Simulation summary

When Sn$_2$AuPd$_2$ [#156] (at p = 3 GPa) is calculated with DFT (r2SCAN), the density of states within about 0.2 eV of the Fermi energy is 0.331 states/eV per atom.
We ran DFT (r2SCAN) on Hf$_2$CP [#194] and found that its density of states within about 0.2 eV of the Fermi energy is 0.365 states/eV per atom.
When Mo$_4$NiNb$_3$ [#123] is calculated with rMS-RPBEl, the density of states within about 0.2 eV of the Fermi energy is 0.748 states/eV per atom.
When orthorhombic RuB$_2$ is calculated with DFT-PBEsol, the density of states within about 0.2 eV of the Fermi energy is 0.215 states/eV per atom.
When ordered Ba$_{0.5}$Ca$_{0.5}$ [#59] is calculated with DFT-PBEsol, the density of states within about 0.2 eV of the Fermi energy is 1.311 states/eV per atom, the average Fermi velocity is 2.278 10⁵ m/s, the direction-averaged Drude plasma frequency is 2.043 eV and the mean ρ$_0$ × λ over crystal directions is 31.17 10⁻¹⁶ Ω m².
When SnVS$_2$Se$_2$ [#164] is calculated with BEEF-vdW, the density of states within about 0.2 eV of the Fermi energy is 0.292 states/eV per atom, the near-E$_F$ spin polarization is 86.78 % and the maximum site-projected spin moment is 1.271 Bohr magnetons.
When Ag$_2$Ba [#191] is calculated with DFT (LDA), the density of states within about 0.2 eV of the Fermi energy is 0.396 states/eV per atom and the average Fermi velocity is 6.028 10⁵ m/s.
We ran AM05 on ScAu2Sn [P4/mmm] and found that its density of states within about 0.2 eV of the Fermi energy is 0.528 states/eV per atom and its average Fermi velocity is 6.725 10⁵ m/s.
When SrZrPd2 [P4/mmm] (-1.5% biaxial strain in the (001) plane, other dimensions held) is calculated with rMS-RPBEl, the density of states within about 0.2 eV of the Fermi energy is 0.641 states/eV per atom, the strain energy per atom is 5.938 meV per atom and the direction-averaged in-plane stress σ$_{ip}$ (positive for tension) is -2.754 GPa.
We ran LDA (VWN) on Fe3Co4Ge [P4/mmm] (at 8 GPa) and found that its density of states within about 0.2 eV of the Fermi energy is 0.942 states/eV per atom, its near-E$_F$ spin polarization is -58.76 % and its maximum site-projected spin moment is 2.715 Bohr magnetons.
When GaCuPdBa [#160] is calculated with DFT (LDA), the density of states within about 0.2 eV of the Fermi energy is 0.641 states/eV per atom and the average Fermi velocity is 5.026 10⁵ m/s.
When Ca2La4Sn2CN [I4/mmm] is calculated with optB86b-vdW, the density of states within about 0.2 eV of the Fermi energy is 0.340 states/eV per atom.
We ran DFT (r2SCAN) on In3BiTe4 [I4/mmm] (remark: doubtful) and found that its density of states within about 0.2 eV of the Fermi energy is 0.502 states/eV per atom.
We ran DFT-PBEsol on ordered ZrTiGe$_{0.5}$Si$_{0.5}$ [#99] (+2% biaxial strain parallel to (001), zero out-of-plane strain) and found that its density of states within about 0.2 eV of the Fermi energy is 0.899 states/eV per atom, its strain energy per atom is 13.34 meV per atom and its direction-averaged in-plane stress σ$_{ip}$ (positive for tension) is 5.819 GPa.
We ran DFT (LDA) on Ba$_4$N$_3$F [#221] and found that its density of states within about 0.2 eV of the Fermi energy is 1.244 states/eV per atom.
In experiments on unstrained InCu4Mn (P63mc), the ordered moment is 4.5 μB (for Mn, at 22 K, by neutron diffraction). When InCu$_4$Mn [#216] ([110] axis strained uniaxially by +1%) is calculated with SCAN+rVV10, the density of states within about 0.2 eV of the Fermi energy is 0.312 states/eV per atom, the near-E$_F$ spin polarization is 28.11 % and the maximum site-projected spin moment is 4.163 Bohr magnetons.
We ran DFT-PBEsol on Pb$_3$Ge$_7$ [#160] (in the Sn$_3$Ge$_7$ lattice) and found that its density of states within about 0.2 eV of the Fermi energy is 0.241 states/eV per atom.
We ran OFR2 on InV$_2$ [#139] and found that its density of states within about 0.2 eV of the Fermi energy is 0.675 states/eV per atom and its average Fermi velocity is 3.577 10⁵ m/s.
We ran SCAN+rVV10 on ordered ZnS$_{0.25}$Se$_{0.75}$ [#47] and found that its density of states within about 0.2 eV of the Fermi energy is 0.235 states/eV per atom.
We ran mBEEF on MoTaN$_2$ [#51] and found that its density of states within about 0.2 eV of the Fermi energy is 0.428 states/eV per atom.
We ran DFT (r2SCAN) on ZnPdRhIn [#216] and found that its density of states within about 0.2 eV of the Fermi energy is 0.467 states/eV per atom and its average Fermi velocity is 5.596 10⁵ m/s.
We ran DFT (LDA) on Cu$_2$As [#225] (in the Rh$_2$As lattice) and found that its density of states within about 0.2 eV of the Fermi energy is 0.385 states/eV per atom and its average Fermi velocity is 8.097 10⁵ m/s.
When VNbSiGe [Pmm2] (on the lattice of TiNbSiGe) is calculated with DFT-PBEsol, the density of states within about 0.2 eV of the Fermi energy is 0.724 states/eV per atom, the average Fermi velocity is 4.440 10⁵ m/s, the direction-averaged Drude plasma frequency is 5.345 eV and the mean ρ$_0$ × λ over crystal directions is 8.857 10⁻¹⁶ Ω m².
When Al$_2$Ga$_3$N$_4$As [#8] is calculated with DFT (LDA), the density of states within about 0.2 eV of the Fermi energy is 0.041 states/eV per atom.
When Cd$_2$Y [#191] is calculated with DFT (LDA), the density of states within about 0.2 eV of the Fermi energy is 0.660 states/eV per atom and the average Fermi velocity is 5.572 10⁵ m/s.
We ran TPSS on CoIrZrMg [#216] and found that its density of states within about 0.2 eV of the Fermi energy is 0.329 states/eV per atom and its average Fermi velocity is 3.384 10⁵ m/s.
When AlZnCu$_4$ [#12] (-0.75% biaxial strain parallel to (100)) is calculated with hybrid DFT (HSE06), the density of states within about 0.2 eV of the Fermi energy is 0.218 states/eV per atom, the strain energy per atom is 1.038 meV per atom and the direction-averaged in-plane stress σ$_{ip}$ (positive for tension) is -1.719 GPa.
We ran r²SCAN+SOC on NiPtSi [#156] ([1$\bar{1}$00] axis strained uniaxially by +1.2%) and found that its density of states within about 0.2 eV of the Fermi energy is 0.377 states/eV per atom, its strain energy per atom is 1.134 meV per atom and its applied uniaxial stress (σ > 0 for tension) is 2.275 GPa.
We ran r²SCAN-L on Zn$_2$Ag$_2$Y [#139] (-2.4% biaxial strain parallel to (110)) and found that its density of states within about 0.2 eV of the Fermi energy is 0.534 states/eV per atom.
We ran vdW-DF-cx on ZrTe$_2$S [#11] and found that its density of states within about 0.2 eV of the Fermi energy is 0.200 states/eV per atom.
We ran DFT (r2SCAN) on CuYSi [#187] (remark: doubtful: it relaxed to a cell whose proportions differ from the given one's by over 8%) and found that its density of states within about 0.2 eV of the Fermi energy is 0.517 states/eV per atom, its average Fermi velocity is 4.666 10⁵ m/s, its direction-averaged Drude plasma frequency is 4.309 eV, its intraband plasma frequency ω$_p$ (E ∥ ab) is 4.620 eV, its Drude ħω_p (c-axis component) is 3.606 eV and its mean ρ$_0$ × λ over crystal directions is 14.72 10⁻¹⁶ Ω m².
We ran hybrid DFT (HSE06) on VB$_3$ [#166] (in the WB$_3$ lattice) and found that its density of states within about 0.2 eV of the Fermi energy is 0.305 states/eV per atom.